compound & symmetry & system & functional & remark & result & measured \\
\hline
pyrite-type ruthenium disulphide & Pa$\bar{3}$, cubic & external pressure of 9 GPa & rev-vdW-DF2 & - & volume 14.2 Å³ per atom & RuS2 (Pa-3) at ambient pressure: volume = 14.72 Å³/atom (diffraction) \\
ScAl$_{2}$ & Fd$\bar{3}$m, cubic & lattice parameters set to YAl$_{2}$ values & PBE & - & density of states within about 0.2 eV of the Fermi level 0.646 states/eV per atom; shear modulus (Hill average) 47.07 GPa; Young's modulus (Hill average) 109.4 GPa; elastic constant C11 125.7 GPa; elastic constant C12 18.01 GPa; elastic constant C44 43.04 GPa & - \\
Hf$_{4}$SO$_{7}$ & P1, triclinic & +2% [010] uniaxial strain, lateral dimensions fixed & LDA & - & mean distance to the nearest neighbour 2.098 Å; shortest distance from Hf to its first shell of neighbours 2.002 Å; longest distance from Hf to its first shell of neighbours 2.437 Å & - \\
ThSn & Pm$\bar{3}$m, cubic & - & PBEsol & doubtful: the cell is unstable against strain in DFT & elastic constant C11 -26.20 GPa; elastic constant C12 136.8 GPa; elastic constant C44 -16.30 GPa & - \\
GePb$_{3}$C$_{6}$ & R3m, rhombohedral & - & LDA & - & theoretical band gap 0.00 eV & - \\
CsRbFe$_{4}$As$_{4}$ & Cmmm, orthorhombic & - & PBEsol & - & density of states at the Fermi level 0.907 states/eV per atom; spin polarisation near the Fermi level -70.41 %; largest spin moment on one atom 0.904 μB & - \\
Ti$_{3}$TaSi$_{8}$ & Cm, monoclinic & - & PBEsol & - & lattice constant a 7.045 Å; lattice constant b 7.164 Å; lattice constant c 6.953 Å; density 5.372 g/cm³; mean distance to the nearest neighbour 2.492 Å; β of the conventional cell 104.7 ° & - \\
lutetium orthotantalate & Cmmm, orthorhombic & - & SevenNet-0 (machine-learned potential) & - & bulk modulus 177 GPa & - \\
TaAg & P4/nmm, tetragonal & - & PBEsol & - & volume 17.3 Å³ per atom & - \\
boron nitride & P$\bar{6}$m2, hexagonal & - & r²SCAN+rVV10 & - & shear modulus (Hill average) 101.5 GPa; Young's modulus (Hill average) 247.2 GPa; elastic constant C11 931.6 GPa; elastic constant C12 205.0 GPa; elastic constant C13 -0.94 GPa & BN (cubic, F-43m): shear modulus = 409 GPa (isotropic average); BN (hexagonal, P63/mmc): Young's modulus = 35 GPa (ceramic, hot-pressed, perpendicular direction) \\
SbVBr8 & P2 & - & r2SCAN & - & theoretical band gap 0.28 eV & - \\
TiMoNi$_{4}$ & F$\bar{4}$3m, cubic & - & PBEsol & - & density 8.756 g/cm³; mean distance to the nearest neighbour 2.463 Å; lattice constant a 6.598 Å; mean distance from the Ni site to its 6 nearest neighbours 2.333 Å & - \\
CuSn$_{2}$Zn$_{3}$O$_{6}$ & Pmm2, orthorhombic & external pressure of 6 GPa & PBE+D3(BJ) & - & density 6.602 g/cm³; mean distance to the nearest neighbour 1.976 Å; mean distance from the Cu site to its 4 nearest neighbours 2.439 Å & - \\
ZrTi$_{3}$VN$_{5}$ & I4mm, tetragonal & - & r2SCAN & - & net moment 0.17 μB per atom & - \\
Hg3Zn & Fm-3m & - & r2SCAN & doubtful: it includes the strain energy of another functional's geometry & energy relative to the Pm-3m structure -3.04 meV/atom & - \\
FeSi-type RuSi & P213 & - & r2SCAN & - & volume 13.0 Å³ per atom & - \\